First-principles data

Within r²SCAN, Sc3Al2N5 [I4/mmm] is found to have a volume of 10.3 Å³ per atom. lonsdaleite (carbon) was studied in GGA-PBE, where its volume equals 5.7 Å³ per atom. Experiment gives it a volume of 5.56 Å³/atom (diffraction). Within LDA, cubic HgCsCl<sub>3</sub> [Pm-3m] is found to have a volume of 28.4 Å³ per atom. In experiments on it, the volume is 32.20 Å³/atom (diffraction). Within GGA-PBEsol, trirutile magnesium tantalate is found to have a volume of 11.4 Å³ per atom. In experiments on MgTa2O6 (P42/mnm), the volume is 11.38 Å³/atom (diffraction). Within PET-OMat-S (machine-learned potential), B2 FeCo [Pm-3m] is found to have a volume of 11.5 Å³ per atom. As measured, it has a volume of 11.66 Å³/atom (diffraction). Within GFN1-xTB (tight binding), Sn<sub>2</sub>Si<sub>3</sub>Ge<sub>5</sub> [Cm] is found to have a volume of 24.8 Å³ per atom. Within CHGNet 0.3.0 (machine-learned potential), SnGe<sub>3</sub> (tin germanide) [Pmn2<sub>1</sub>] (remark: doubtful: it relaxed to a cell whose proportions differ from the given one's by over 8%) is found to have a volume of 26.8 Å³ per atom. Al<sub>2</sub>Sc<sub>2</sub>InYN<sub>6</sub> [C2] was studied in GGA-PBE, where its volume equals 11.4 Å³ per atom. Within GGA-PBE, GeSi<sub>4</sub> [C2/m] is found to have a volume of 21.1 Å³ per atom. Within GGA-PBEsol, antifluorite Li2S [Fm-3m] is found to have a volume of 15.4 Å³ per atom. Experimentally, it has a volume of 15.62 Å³/atom (diffraction). Within GFN1-xTB (tight binding), Si<sub>3</sub>C<sub>5</sub> [P-43m] is found to have a volume of 9.7 Å³ per atom. Within EAM (force field), Fe<sub>5</sub>Ni intermetallic [Cmmm] is found to have a volume of 11.5 Å³ per atom.